Computed values

We ran vdW-DF2 on Au (gold) in Fm-3m, no. 225 and found that its bulk modulus is 114 GPa. In the lab, Au (Fm-3m) shows a bulk modulus of 173.2 GPa (298 K, isothermal).

We ran PET-OMat-S (machine-learned potential) on AlB2-type magnesium diboride in P6/mmm, no. 191 and found that its lowest optical phonon at the zone centre (negative if imaginary) is 324.5 cm⁻¹.

We ran DFT-LDA on ZrRuNb$_{2}$N$_{4}$ in P-6m2, no. 187 (remark: doubtful: it includes the strain energy of another functional's geometry) and found that its formation energy is -1.08 eV/atom.

We ran PET-OMAD-S (machine-learned potential) on GeC (germanium carbide) in R-3m, no. 166 (ε_[0001] = -1.2%, uniaxial) and found that its volume is 12.1 Å³/atom.

We ran PET-OMat-S (machine-learned potential) on AuCu3-type YIn$_{3}$ ((001) biaxial strain, ε = -3%) and found that its volume is 24.6 Å³/atom. When unstrained YIn3 (Pm-3m) is measured, the volume is 24.33 Å³/atom (diffraction).

We ran rSCAN on antifluorite diberyllium carbide (ε_[111] = +0.8%, uniaxial) and found that its energy relative to the unstrained cell is 0.613 meV/atom and its uniaxial stress, positive in tension is 3.689 GPa.

We ran GGA-PBEsol on Ca$_{3}$TlCd$_{2}$ in P-3m1, no. 164 and found that its density of states within about 0.4 eV of the Fermi level is 0.538 states/eV per atom, its highest zone-centre vibration of the computed cell is 171.4 cm⁻¹ and its energy of mixing from CaTl and CaCd in the Pm-3m structure is -10.27 meV/atom.

When Pt$_{2}$Al$_{3}$ in P-3m1, no. 164 (10 GPa) is calculated with MEAM (force field), the volume is 15.4 Å³/atom.

We ran GGA-PBEsol on pyrite-type FeTe2 in Pa-3 and found that its density is 8.761 g/cm³, its mean distance to the nearest neighbour is 2.548 Å, its lattice constant a is 6.178 Å and its mean distance from the Te site to its 4 nearest neighbours is 2.621 Å. As measured, it has a = 6.294 Å (pyrite, synthesized under high pressure). As measured, FeTe2 (frohbergite, Pnnm) has a density of 8.057 g/cm³ (calculated from X-ray cell).

When hcp elemental cadmium in P6$_{3}$/mmc, no. 194 (+1.6% [0001] uniaxial strain, lateral dimensions fixed) is calculated with PET-OMat-S (machine-learned potential) (remark: doubtful: it relaxed to a cell whose proportions differ from the given one's by over 8%), the energy relative to the unstrained cell is 0.799 meV/atom and the uniaxial stress, positive in tension is 0.675 GPa.

When rock-salt MgS in Fm-3m is calculated with PBE0, the computed smallest direct gap is 5.683 eV.

When MgLiBi in F-43m, no. 216 is calculated with PET-OMAD-S (machine-learned potential), the volume is 22.6 Å³/atom.

When AlB2-type ZrB2 in P6/mmm is calculated with r²SCAN, the resistivity times mean free path, ρλ (along c) is 24.57 10⁻¹⁶ Ω m².

When SiTiN$_{2}$ in R-3m, no. 166 is calculated with SCAN, the density of states within about 0.2 eV of the Fermi level is 0.152 states/eV per atom and the mean Fermi velocity is 4.069 10⁵ m/s.

When AlBNAs in R3m, no. 160 is calculated with DFT-LDA, the volume is 12.2 Å³/atom.

When Sc4Bi3Sb in Pm-3m is calculated with PET-OMAD-S (machine-learned potential), the transverse speed of sound in a polycrystal is 2.179 km/s and the elastic Debye temperature is 244.5 K.